Simulation summary

RbTiSSe in Pmm2 by DFT (PBE) -> net spin moment 0.25 Bohr magnetons per atom
LiBaLaTeO6 in #216 by DFT (PBE) (remark: doubtful) -> direction-averaged hole mass mh (harmonic mean) 1.280 m_e
ordered ZnS0.75Se0.25 in #156, -1% [11-20] uniaxial strain by HSE06@PBE -> calculated direct gap Eg,dir 2.682 eV
Cs2FeGaS4 in #5, (001) plane strained biaxially by -1.5% by WC (remark: doubtful) -> direction-averaged hole mass mh (harmonic mean) 2.882 m_e
CSi3 in P3m1 by TPSS -> near-Fermi-level density of states (DOS, window half-width ≈ 0.2 eV) 0.146 states/eV per atom
ordered Sn0.25Si0.25Ge0.5 in #6, Pm ordering, 44% unlike pairs by DFT (PBE) -> calculated Eg 0.00 eV
NbO2 in #88, -2.4% [001] uniaxial strain by PET-OMat-S (machine-learned potential) -> average volume per atom 12.2 Å³ per atom
ordered FeS0.5Se0.5, 2D form, uniaxial strain εxx = -1.5%, x ∥ shortest lattice vector by DFT (PBE) -> calculated Eg 0.00 eV
Ag3BiO3 in #161 by MACE-MPA-0 (machine-learned potential) -> bulk modulus K 23 GPa
Li2PtOsO6 in #148, (0001) plane strained biaxially by -2% by revTPSS -> near-Fermi-level density of states (DOS, window half-width ≈ 0.2 eV) 0.414 states/eV per atom
beta1-NiZn, -1.5% [100] uniaxial strain by DFT (LDA) -> calculated Eg 0.00 eV
AgLi7O4 in #8 by rev-vdW-DF2 (remark: doubtful) -> direction-averaged hole mass mh (harmonic mean) 5.115 m_e
ilmenite-type GeMnO3 in R-3 by DFT (LDA) (remark: not the ground state) -> largest on-site spin moment 4.474 μB [observed: ordered moment 4.6 μB (for Mn, at 4.2 K, by neutron diffraction, on a powder)]
Cd2Ge2N3Cl3 in R3 by HSE06@PBE -> calculated direct gap Eg,dir 2.194 eV
HfN in #194, (0001) plane strained biaxially by -3% by DFT (r2SCAN) -> near-Fermi-level density of states (DOS, window half-width ≈ 0.2 eV) 0.273 states/eV per atom, E(ε) − E(0) 45.46 meV per atom, average in-plane normal stress (+ tensile, − compressive) -21.23 GPa
CaC2-type SrC2, under uniaxial strain of +3% in the [110] direction, other dimensions fixed by PBEsol+D4 -> E(ε) − E(0) 4.904 meV per atom, uniaxial stress (+ tensile, − compressive) 2.703 GPa